DFT results

| compound | symmetry | case | measured | functional | volume [Å3/atom] |
|---|---|---|---|---|---|
| rhombohedral RuAgCa3O6 | No. 167 | - | - | r²SCAN | 12.7 |
| monoclinic Pt3Ni4V2Ti | No. 8 | - | - | r²SCAN | 12.9 |
| monoclinic AgNaF3 | No. 9 | - | - | HSE06 | 14.9 |
| L10 IrTa | - | - | IrTa (Pmma): volume 15.47 Å³/atom (diffraction) | r²SCAN | 15.8 |
| Li5Ta3S10 | C2/m | no spin | - | r²SCAN | 18.5 |
| cubic PtCo3H | No. 221 | - | - | r²SCAN | 9.9 |
| 15R-SiC | R3m | - | SiC (P3m1): volume 10.34 Å³/atom (diffraction) | PBE | 10.5 |
| trigonal yttrium oxycyanamide | No. 164 | - | - | r²SCAN | 13.9 |
| ThOBr | R-3m | - | - | r2SCAN+rVV10 | 23.7 |
| orthorhombic perovskite yttrium cobaltite | - | - | - | PBE | 10.5 |
| rhombohedral Ni14Mn3Lu2 | No. 166 | - | - | r²SCAN | 12.6 |
| triclinic NbMgNa3O5 | No. 2 | - | - | r²SCAN | 11.1 |
| cubic CoNi6LiO8 | No. 225 | - | - | r2SCAN+U | 8.9 |
| CaMg9O10 | Cmmm | - | - | r²SCAN | 9.8 |
| rhombohedral MoTiNa2O6 | No. 146 | - | - | r²SCAN | 11.3 |
| Li3AlTeO6 | C2 | - | - | r²SCAN | 9.6 |
| orthorhombic CrBa2KTe5 | No. 38 | - | - | r2SCAN+rVV10 | 33.1 |
| orthorhombic La2SeS2 | No. 62 | - | - | HSE06 | 26.2 |
| tetragonal OsU2Si | No. 139 | non-spin-polarized | - | r²SCAN | 17.1 |
| monoclinic potassium germanium bromide | No. 11 | - | - | r²SCAN | 34.0 |
| tetragonal lithium tetraborate | No. 110 | - | volume 8.85 Å³/atom (diffraction) | r²SCAN | 9.0 |
| tetragonal CaKSb | No. 129 | - | - | r²SCAN | 39.1 |
| triclinic V2LaSrO6 | No. 1 | - | - | r2SCAN+U | 11.7 |
| HgPdF6 | R-3 | - | - | r²SCAN | 13.9 |